compound, symmetry, case, theory, V/N [Å^3/atom], experiment
tetragonal ScTaPd6 intermetallic, #123, -, PET-OMat-S (machine-learned potential), 15.8, -
MgZn2O3, P3m1, P3m1 order with 17% unlike pairs, SevenNet-l3i5 (machine-learned potential), 12.4, -
delta-NbN, -, at 4 GPa, PET-OMAD-S (machine-learned potential), 10.4, NbN (Fm-3m) at ambient pressure: volume = 10.57 Å³/atom (diffraction)
orthorhombic ordered Mg0.75Zn0.25O, #44, [100] axis strained uniaxially by +1%, rigid-ion Morse (force field), 11.2, -
cubic I6 K2 Te1, #225, -, r2SCAN meta-GGA, 44.5, -
3R-MoS2, -, [11-20] axis strained uniaxially by +2.4%, PET-OMat-S+D3(BJ) (machine-learned potential), 17.7, unstrained MoS2 (R3m): volume = 17.61 Å³/atom (diffraction)
tetragonal BaZr3O6 (barium zirconium oxide), #123, -, DFT (PBEsol), 14.0, -
orthorhombic ordered Sc0.75In0.25N, #65, -, PET-OMat-S+D3(BJ) (machine-learned potential), 11.6, -